Calculated properties

| Compound | Symmetry | Case | Method | Remark | Result | lab value |
|---|---|---|---|---|---|---|
| WSSe | - | sheet, two layers, turned 180°, Se over S | HSE06@PBE | - | theoretical electronic band gap 1.66 eV | - |
| molybdenum telluride (MoTe₂) | - | sheet, bilayer, parallel stacking, Te over Te | HSE06@PBE | - | theoretical electronic band gap 1.49 eV | - |
| marcasite-type RuSb₂ | Pnnm, no. 58 | - | DFT-PBE | - | volume 21.8 A^3/atom | volume = 21.05 Å³/atom (diffraction) |
| CsSnClI2 | P4/mmm | - | DFT (r2SCAN) | - | lattice parameter a 6.291 angstrom; c-axis length 5.514 angstrom; ρ 4.116 g/cc; nearest-neighbor distance averaged over all atoms 3.197 angstrom; average distance from I to its 2 nearest neighbors 3.145 angstrom | - |
| Mo₂W₂S₄Se₃Te | Pm, no. 6 | 1/1 superlattice | DFT (LDA) | - | hole effective mass (harmonic mean over directions) 0.881 m_e | - |
| SrBaHfSnO₆ | P4/mmm, no. 123 | 2/2 superlattice | DFT (LDA) | - | volume 13.5 A^3/atom | - |
| Ba3SrBiSb | Imm2 | 1 + 1 superlattice | optB88-vdW | - | B0 25 GPa | - |
| KNaLi2Te2 | Pmma | 1 + 1 superlattice | SCAN | doubtful: it includes the strain energy of another functional's geometry | formation energy per atom -1.17 eV/atom | - |